1. ScGa₃Al₂N₆ in P3m1: PBEsol unit-cell parameter a 3.201 Å, c 15.58 Å, crystallographic density Dx 4.708 g cm⁻³, mean distance to the closest neighbouring atom 1.935 Å
2. Mo₂S₃Se in Imm2: PBE+D3(BJ) unit-cell parameter a 3.180 Å, length of lattice vector b 24.54 Å, c 5.503 Å, crystallographic density Dx 5.678 g cm⁻³, mean distance to the closest neighbouring atom 2.419 Å, shortest bond length from S to its first coordination sphere 2.390 Å
3. Ta₆Co₁₆GeSi₆ in Fm3̄m: PBE unit-cell parameter a 11.19 Å
4. HfZrTi₂O₈ in Pmm2: PBEsol unit-cell parameter a 3.456 Å, length of lattice vector b 3.496 Å, c 10.27 Å, crystallographic density Dx 6.602 g cm⁻³, mean distance to the closest neighbouring atom 1.979 Å, shortest bond length from Hf to its first coordination sphere 2.011 Å
5. K3Mn2FeO6 in P-1: PBE+U unit-cell parameter a 6.390 Å, length of lattice vector b 7.542 Å, c 8.656 Å
6. NiCu₂Zn in P4/mmm, at 6 GPa: PBEsol unit-cell parameter a 3.504 Å, c 3.606 Å, crystallographic density Dx 9.422 g cm⁻³, mean distance to the closest neighbouring atom 2.478 Å, shortest bond length from Zn to its first coordination sphere 2.478 Å, distance from Zn to its farthest first-shell neighbor 2.514 Å [measured: NiCu2Zn (P4/mmm) at ambient pressure: a = 3.635, c = 3.635 Å (diffraction)]
7. thenardite (Na2SO4) in Fddd, +1.5% biaxial strain in the (001) plane: r2SCAN unit-cell parameter a 5.924 Å, length of lattice vector b 9.835 Å, c 12.16 Å, crystallographic density Dx 2.664 g cm⁻³, mean distance to the closest neighbouring atom 1.717 Å, shortest bond length from Na to its first coordination sphere 2.306 Å [measured: Na2SO4 (oF56, Fddd): a = 5.86 Å (on the paper's own axes); unstrained Na2SO4 (thenardite, Fddd): density = 2.66 g/cm³ (from specific gravity)]
8. HgZnSn₂O₆ in R3, -1.2% biaxial strain in the (0001) plane: PBE unit-cell parameter a 5.457 Å, c 14.87 Å, crystallographic density Dx 7.786 g cm⁻³, mean distance to the closest neighbouring atom 2.088 Å, shortest bond length from O to its first coordination sphere 2.069 Å, distance from O to its farthest first-shell neighbor 2.336 Å